blue gold (AuIn2), (001)-plane biaxial strain: +0.5% by PBE -> calculated band gap 0.00 eV; vs measured: unstrained AuIn2 (Fm-3m): band gap = 0 eV (a metal, no gap)
layered perovskite Sr2RuO4 [I4/mmm], strained +0.75% in shear between [100] and [001] by PBE -> calculated band gap 0.00 eV
SnGeSSe, freestanding sheet, uniaxial ε = +1% along the shortest lattice translation by HSE06@PBE (remark: doubtful: the k-points may have missed a band edge, or a crossing of bands) -> calculated band gap 1.45 eV
B20 OsSi, (111)-plane biaxial strain: -2% by r2SCAN -> calculated band gap 0.61 eV; vs measured: unstrained OsSi (cubic, P213): band gap = 0.34 eV
Cd5S3Se2 [R3m] by PBE+D3(BJ) -> calculated band gap 0.71 eV
HfV4C3 [P6_3/mmc] by r2SCAN -> calculated band gap 0.00 eV
LaScO3 [P3m1] by PBEsol -> calculated band gap 2.47 eV; vs measured: LaScO3 (Pnma): band gap = 6.0 eV (onset of optical conductivity)
Pb5HgS3Te3 [P3m1] by B3LYP -> calculated band gap 1.07 eV
Ta3Nb3Sn2 [Pmm2], +2% uniaxial strain along [100] by PBEsol -> calculated band gap 0.00 eV
InGaTe2 [I222], (010)-plane biaxial strain: -2% by PBE (remark: doubtful: the gap is so narrow that the bands may be crossed or inverted) -> calculated band gap 0.04 eV
Ba3ZrHf2O9 [P4/mmm], constrained to the Ba3ZrTi2O9 lattice by WC -> calculated band gap 3.37 eV
hexagonal La2O3 [P-3m1], (0001)-plane biaxial strain: +0.5% by HSE06 -> calculated band gap 5.23 eV; vs measured: unstrained La2O3 (P-3m1): band gap = 6.0 eV (approximate)
CuPt-ordered InGaAs2 [R3m] by PBE0 -> calculated band gap 1.09 eV; vs measured: Ga0.5In0.5As (alloy): band gap = 0.8 eV (polycrystal, 100 K, direct, n = 5e16 to 2.5e18 cm-3, photoconductivity)
Na2PdI6 [Fm-3m] by B3LYP -> calculated band gap 0.00 eV
Ba3WO6 [Fm-3m] by AM05 -> calculated band gap 2.51 eV
LuOs2Si2 [I4/mmm] by SCAN -> calculated band gap 0.00 eV
HfZrN2 [P4/mmm], +2.4% biaxial strain in the (001) plane by optB88-vdW -> calculated band gap 0.00 eV
zinc blende SiSn by r2SCAN -> calculated band gap 0.77 eV
LaPt2GeSn [Pmm2], -3% axial strain in the [001] direction by PBEsol -> calculated band gap 0.00 eV
HfGeO4 [Cmmm] by r2SCAN -> calculated band gap 2.07 eV
K2SeBr6 [Fm-3m], (001)-plane biaxial strain: -1% by PBE0@PBE -> calculated band gap 3.04 eV
WSeTe [P-6m2] by HSE06@PBE -> calculated band gap 1.17 eV
Rb2Mg8YLuSb8 [C2/m], -1% biaxial strain in the (001) plane by revPBE -> calculated band gap 0.22 eV
Ge3C [P63mc], +2.25% biaxial strain in the (0001) plane by PBE -> calculated band gap 0.00 eV